Calculated properties

r2SCAN gives Be2SiS4 (Pmn2_1) a theoretical band gap of 3.54 eV.
r2SCAN+rVV10 predicts that RbAlSi2Te6 (P1) has a volume of 34.2 Å³/atom.
a learned potential, which relaxed it where DFT didn't gives La2In2Te (P63/mmc) a volume, as a learned potential alone relaxes it of 31.26 Å³ per atom, a formation energy, as a learned potential alone relaxes it of -1.084 eV per atom and an energy above rivals, as a learned potential alone relaxes it of 7 meV per atom.
r2SCAN+rVV10 gives Bi4Re2O13 (P2_1) a theoretical least direct gap of 3.03 eV.
r2SCAN+rVV10 predicts that GaS (C2/m) has a volume of 21.4 Å³/atom. Experimentally, GaS (P63/mmc) has a volume of 21.57 Å³/atom (diffraction).
PBE with spin-orbit coupling predicts that Li2InSb (Fm-3m) has a band gap by PBE with spin-orbit coupling of 0.10 eV.
r2SCAN gives HfOsBe2 (P4/mmm) an energy of formation of -0.20 eV/atom.
HSE06 predicts that KBiTe2 (R-3m) has a net moment of 0.00 μB/atom.
PBE gives Ba3Sr2Ge3 (Ima2) a net moment of 0.00 μB/atom.
r2SCAN gives NbSiSb (P4/nmm) a plasma energy in r2SCAN of 2.39 eV, a resistivity at 300 K of a square wire 8 nm wide in r2SCAN of 68.8 μΩ cm, a phonon-limited resistivity at 77 K by Ziman's formula in r2SCAN of 2.13 μΩ cm, a rise of the phonon-limited resistivity with temperature at 300 K in r2SCAN of 0.39 % per K, a Drude lifetime of the electrons at 300 K in r2SCAN of 45.7 fs and a ratio of the highest to the lowest resistivity by direction in r2SCAN of 1.34.
r2SCAN, of the electrons alone gives LiBF4 (Cmcm) a birefringence of 0.002 and a refractive index of 1.365.
r2SCAN gives Li2LaCu2Si2 (R-3m) a resistivity at 300 K of a square wire 8 nm wide in r2SCAN of 24.0 μΩ cm.